DFT results

DFT (r2SCAN) run on SnTe (stannous telluride) in Cmcm, #63 (remark: doubtful: the gap is so narrow that the bands may be crossed or inverted) finished: theoretical min. direct gap = 0.718 eV [observed: SnTe (NaCl type, Fm-3m): band gap = 0.3 eV]
PET-OMAD-S (machine-learned potential) run on TiSiC2 in P3m1, #156, P3m1 ordering, 38% unlike pairs finished: mean atomic volume = 11.6 Å³ per atom
DFT-PBEsol run on FeNi3 in R-3m, #166, at 3 gigapascals finished: net magnetization = 1.05 Bohr magnetons per atom [observed: FeNi3 (Pm-3m) at ambient pressure: saturation moment per atom = 1.183 μB (magnetic induction)]
MACE-MPA-0 (machine-learned potential) run on ordered Sn0.375Si0.625 in P-43m, #215, uniaxially strained by +2.4% along [111], zero transverse strain finished: wavenumber of the lowest-lying optical phonon at the Brillouin zone centre (negative if imaginary) = 80.24 1/cm
DFT-PBE run on α-quartz GeO2 in P3121 finished: theoretical bandgap energy = 3.22 eV [observed: band gap = 6.6 eV (hexagonal, quartz type)]
MACE-MPA-0 (machine-learned potential) run on LaGdO3 in P3m1, +2% biaxial strain in the (0001) plane, other dimensions held finished: strain-induced change in total energy = 11.85 meV atom⁻¹, ⟨σ∥⟩ (tension positive) = 5.847 GPa
DFT (LDA) run on PbMgO2 in P4mm, #99 finished: mean atomic volume = 16.1 Å³ per atom
DFT-PBEsol run on InSc2N3 in P4/mmm, #123, uniaxially strained by +3% along [001] finished: unit-cell parameter a = 3.175 Å, unit-cell parameter c = 14.09 Å, D_calc = 5.769 g/cc, average nearest-neighbor distance ⟨dNN⟩ = 2.242 Å, distance from nitrogen to the closest atom in its first coordination shell = 2.232 Å, longest N–neighbour distance in the first coordination sphere = 2.420 Å
MACE-MPA-0 (machine-learned potential) run on NaLaTi2O6 (sodium lanthanum titanate) in I-42m, #121 (remark: without LO-TO splitting) finished: ω_max(Γ) = 807 1/cm
DFT (LDA) run on GaNaSSe, two-dimensional (2D) nanosheet, cell parameters taken from InGaSSe (remark: doubtful) finished: vacuum work function = 7.63 eV
HSE03 run on Ti2N2O in Cmc21 finished: theoretical min. direct gap = 3.085 eV
DFT-PBEsol run on ordered Ba0.5Sr0.5Cl2 in P4/mmm, #123 (remark: doubtful) finished: hole effective mass (harmonic mean over directions) = 1.058 m_e
r2SCAN+D3(BJ) run on 1T-platinum(IV) selenide (remark: doubtful: it relaxed to a cell whose proportions differ from the given one's by over 8%; without LO-TO splitting) finished: ω_max(Γ) = 229 1/cm
DFT (r2SCAN) run on Al6CoPt5 in Cmmm, #65 (remark: doubtful: it relaxed to a cell whose proportions differ from the given one's by over 8%) finished: D(E) averaged from about 0.4 eV below to about 0.4 eV above EF = 0.291 states/eV per atom, near-EF spin polarization = -9.31 %, maximum atom-resolved spin moment = 1.597 μB
revPBE run on tetragonal barium metatitanate finished: electron band mass = 0.62 m_e [observed: electron mass = 6.5 m_e (n-type)]
DFT-PBEsol run on AlSc2N3 in Immm, #71 finished: hole effective mass (harmonic mean over directions) = 0.387 m_e